1. AuC<sub>3</sub>Ta<sub>4</sub> (No. 194): DFT-PBEsol density of states within about 0.4 eV of the Fermi level 0.383 states/eV per atom, shear modulus (Hill average) 126.2 GPa, Young's modulus (Hill average) 328.7 GPa, elastic constant C11 473.7 GPa, elastic constant C12 177.6 GPa, elastic constant C13 189.9 GPa
2. Bi4Sb2SeTe8 (P3m1), neutral Sb interstitial, 45-atom cell: DFT (LDA) calculated gap between filled and empty levels 0.000 eV, calculated widest gap near the Fermi level 0.251 eV
3. Cd<sub>2</sub>Cl<sub>8</sub>K<sub>2</sub>Pd (No. 12): DFT-r2SCAN formation energy -1.45 eV per atom
4. In<sub>2</sub>S<sub>5</sub> (No. 12): rev-vdW-DF2 (remark: doubtful) hole mass (harmonic mean over directions) 1.195 m_e
5. SiTe (No. 164), two-dimensional crystal, thickness 1 layer: HSE03+SOC (remark: doubtful) electron affinity 3.57 eV
6. NaO (No. 194): r2SCAN+D4 calculated band gap 2.45 eV
7. Cd<sub>5</sub>Se<sub>6</sub>Te<sub>2</sub>Zn<sub>3</sub> (No. 160), zinc-site copper (site 1 of 3), 1 in every 9 substituted: r2SCAN+D3(BJ)-ATM (remark: doubtful: it includes the strain energy of another functional's geometry) substitution energy 1.42 eV
8. GePt<sub>2</sub>Si<sub>2</sub>(010) slab (No. 11), thickness t = 3.6 Å: PET-MAD-S 1.6 (machine-learned potential) surface energy 1.05 J/m²
9. Ni<sub>3</sub>Sr<sub>2</sub>, slab cut parallel to the (100) plane, thickness ≈ 8 Å, Ca substituted for the outermost Sr: DFT-r2SCAN (remark: doubtful: the cells may be in different spin or electronic states, so their differences needn't come from the stated change) work function 2.97 eV
10. CoHfInRh (No. 119), rhodium-site iron, 1 in every 8 substituted: N12 (remark: doubtful) density of states within about 0.4 eV of the Fermi level 0.587 states/eV per atom, spin polarisation near the Fermi level 3.35 %, net spin moment of the cell 0.480 μB, largest spin moment on one atom 0.893 μB
11. InNa<sub>5</sub>O<sub>4</sub> (No. 59): MACE-MPA-0+D3(BJ) (machine-learned potential) formation energy -1.60 eV per atom
12. InPd<sub>3</sub>(0001) slab (No. 194), thickness t = 6.8 Å: MS-PBEl (remark: doubtful: it includes the strain energy of another functional's geometry) surface energy 1.25 J/m²
13. CaF<sub>12</sub>Sb<sub>2</sub> (No. 5), two-dimensional crystal, thickness 1 layer: r2SCAN+D3(BJ) formation energy -2.84 eV per atom
14. L10 AlTi, aluminum-site zirconium, 1 in every 16 substituted: DFT-HSE06 density of states within about 0.4 eV of the Fermi level 0.631 states/eV per atom
15. RuSiTi (No. 62): DFT-HSE06 density of states within about 0.4 eV of the Fermi level 0.190 states/eV per atom
16. B20 RuSi, silicon-site cadmium, 1 in every 16 substituted: DFT-PBEsol substitution energy 3.24 eV
17. BeCd<sub>3</sub>Te<sub>4</sub>(100) slab (No. 121), thickness t = 6.3 Å: DFT-r2SCAN electron affinity 4.52 eV
18. FeNa<sub>2</sub>Se<sub>2</sub> (No. 72), neutral selenium vacancy defect, 30-atom supercell, referenced to the pure elements: DFT-PBEsol (remark: not the ground state) formation energy 2.88 eV
19. Au<sub>5</sub>Ni (No. 12): DFT-PBEsol elastic Debye temperature 171.7 K
20. Ni<sub>6</sub>Sb (No. 123), neutral antimony antisite on the nickel site (site 1 of 3), 28-site supercell: r2SCAN+rVV10 density of states within about 0.4 eV of the Fermi level 0.925 states/eV per atom, spin polarisation near the Fermi level -48.27 %, net spin moment of the cell 8.571 μB, largest spin moment on one atom 0.685 μB
21. ScRh2Pt (P4/mmm): DFT-PBEsol density of states within about 0.4 eV of the Fermi level 0.860 states/eV per atom
22. BaGa<sub>4</sub>O<sub>7</sub> (No. 31), gallium-site lead (site 2 of 2), 1 in every 16 substituted: PET-OMat-S (machine-learned potential) substitution energy 3.39 eV
23. MgN<sub>6</sub>Sc<sub>5</sub> (No. 12): DFT-r2SCAN shortest distance between two atoms 2.202 Å
24. CaMg<sub>3</sub>Mo<sub>4</sub>O<sub>16</sub> (No. 5): DFT-r2SCAN (remark: doubtful) hole mass (harmonic mean over directions) 2.866 m_e
25. 21R-CSi, silicon-site selenium (site 1 of 7), Se doping level: 14.3%: PBEsol+D3 (remark: doubtful: the moment doesn't fit the electron count, so bands are partly filled on this k-mesh) calculated gap between filled and empty levels 0.000 eV
26. Pt<sub>3</sub>V(001) slab (No. 11), thickness t = 8.9 Å: DFT-r2SCAN (remark: doubtful) calculated band gap 0.00 eV
27. SnGePb5Si (P222): PET-OMAD-S (machine-learned potential) volume 35.1 Å³ per atom
28. LaPt2Ge (Pnma), (100) surface, 3.8 Å film: DFT-r2SCAN surface energy 1.16 J/m²
29. BiCa<sub>2</sub>O<sub>6</sub>Sb (No. 148), antimony-site tungsten, 1 in every 4 substituted: DFT-PBEsol substitution energy -1.68 eV
30. AgAlCuMn (No. 216): DFT-PBEsol magnetic moment 0.90 μB per atom
31. Ca<sub>3</sub>MgO<sub>4</sub> (No. 47), magnesium-site gold, 1 in every 4 substituted: DFT-r2SCAN lattice constant a 3.293 Å, lattice constant b 4.810 Å, lattice constant c 6.564 Å, mean distance from the doped site to its 6 nearest neighbours 2.451 Å, change in volume per atom 1.957 %
32. BCuS<sub>2</sub> (No. 122): DD-r2SCANH calculated widest gap near the Fermi level 2.828 eV, calculated gap between filled and empty levels 2.828 eV; vs experiment: band gap 3.61 eV (powder, UV-Vis diffuse reflectance)